Simulation summary

HSE06@PBE run on KF (potassium fluoride) (Fm3̄m, No. 225) finished: theoretical direct gap Eg,dir = 8.412 eV [lab value: band gap 10.9 eV]
PBEsol run on Li₈PbO₆ (octalithium plumbate) (R3̄, No. 148), -1.6% [0001] uniaxial strain finished: E_strain = 1.238 meV atom⁻¹, uniaxial stress (tension positive) = -2.309 GPa
LDA run on Hg2H (P-3m1) finished: near-Fermi-level density of states (DOS, window half-width ≈ 0.2 eV) = 0.236 states/eV per atom, average band velocity magnitude at EF = 11.50 10⁵ m/s
PBEsol run on WHfS₄, sheet, at the lattice parameters of WMoS₄ finished: mean nearest-neighbor separation = 2.408 angstrom, vertical distance between the top and bottom atoms = 3.339 angstrom, mean bond length between the Hf site and its 6 nearest neighbours = 2.473 angstrom